Computed values

When monoclinic Cu2SiS3 in Cc (+2.4% uniaxial strain along [001]) is calculated with PET-MAD-S 1.6 (machine-learned potential), the mean atomic volume is 17.6 Å³ per atom. When manganese aluminum boride MAB phase (+1% uniaxial strain along [100]) is calculated with GGA-PBEsol, the mean atomic volume is 8.9 Å³ per atom. In experiments on unstrained Mn2AlB2 (Cmmm), the volume is 9.35 Å³/atom (diffraction). When MgZn7O8 in P3m1 (-1.5% biaxial strain in the (0001) plane) is calculated with GGA-PBEsol, the mean atomic volume is 11.6 Å³ per atom. We ran GGA-PBEsol on D03 Fe3Ga in Fm-3m and found that its mean atomic volume is 11.6 Å³ per atom. In the lab, Fe3Ga (Pm-3m) shows a volume of 12.45 Å³/atom (diffraction). We ran DFT-LDA on HfPdAgAl in F-43m and found that its mean atomic volume is 16.2 Å³ per atom. When Zr2SnS6 in C2/m is calculated with rVV10, the mean atomic volume is 23.5 Å³ per atom. We ran r²SCAN on IrGe in R-3m and found that its mean atomic volume is 16.8 Å³ per atom. Experiment gives IrGe (Pnma) a volume of 15.37 Å³/atom (diffraction). We ran r²SCAN+rVV10 on CaSnBr4 in C2/m and found that its mean atomic volume is 33.0 Å³ per atom. When MoIr4Al3 in P4/mmm is calculated with r²SCAN+rVV10, the mean atomic volume is 13.9 Å³ per atom. When HfNb2Mo3 in P4/mmm is calculated with r²SCAN, the mean atomic volume is 17.2 Å³ per atom. When Y2Ti2SiGe in Imma is calculated with MACE-MPA-0 (machine-learned potential), the mean atomic volume is 20.6 Å³ per atom. When Sr3AlIn2 in P4/mmm is calculated with SG4, the mean atomic volume is 31.4 Å³ per atom. When MgAuZn2Se4 in I-42m (-1.2% biaxial strain in the (001) plane) is calculated with r²SCAN, the mean atomic volume is 24.0 Å³ per atom. When Zr3MoPd2Si3 in Amm2 is calculated with r²SCAN, the mean atomic volume is 16.6 Å³ per atom. When Zr3SSeTe4 in P3m1 (+2% biaxial strain in the (0001) plane) is calculated with DFT-LDA, the mean atomic volume is 26.8 Å³ per atom. We ran PET-OMat-S (machine-learned potential) on In4PAsSb2 in Pmm2 (at 6 GPa) and found that its mean atomic volume is 28.8 Å³ per atom. We ran PET-OMAD-S (machine-learned potential) on La2In3AgS8 in Imm2 and found that its mean atomic volume is 25.0 Å³ per atom. When Sc3Zr in Pm-3m is calculated with GGA-PBEsol, the mean atomic volume is 22.9 Å³ per atom. When CdHe2TiF6 in Fm-3m is calculated with DFT-LDA, the mean atomic volume is 13.0 Å³ per atom. We ran GFN1-xTB (tight binding) on Ga4Al2P3As3 in P-4m2 (+4.5% uniaxial strain along [100]) and found that its mean atomic volume is 23.0 Å³ per atom. We ran HSE06+D3(BJ) on InGeAsS in P3m1 and found that its mean atomic volume is 24.0 Å³ per atom. We ran GGA-PBEsol on TaV2N3 in P4/mmm and found that its mean atomic volume is 10.8 Å³ per atom. When Cu3Rh4Ge2 in P-3m1 is calculated with HSE, the mean atomic volume is 13.0 Å³ per atom. When Ga5N4 in R-3m is calculated with r²SCAN+D3(BJ), the mean atomic volume is 10.2 Å³ per atom. When Ga4Al3NP6 in R3m is calculated with GFN1-xTB (tight binding), the mean atomic volume is 20.7 Å³ per atom. We ran r²SCAN on K3H2F in P-3m1 and found that its mean atomic volume is 21.0 Å³ per atom. We ran HSE on Y2Ni2Sn in Immm and found that its mean atomic volume is 19.7 Å³ per atom. We ran LAK on Sr2AgSb in R-3m and found that its mean atomic volume is 32.8 Å³ per atom. We ran DFT-LDA on InAl2PBi2 in P3m1 and found that its mean atomic volume is 29.1 Å³ per atom. When NaGeSb in P6_3mc (-1% biaxial strain in the (0001) plane) is calculated with vdW-DF3-opt2, the mean atomic volume is 27.6 Å³ per atom. We ran r²SCAN on Ag2ZnSnS3Se in Cm and found that its mean atomic volume is 23.7 Å³ per atom. When dititanium nitride in Cmcm is calculated with MACE-MPA-0 (machine-learned potential), the mean atomic volume is 12.4 Å³ per atom. As measured, Ti2N (I41/amd) has a volume of 12.58 Å³/atom (diffraction).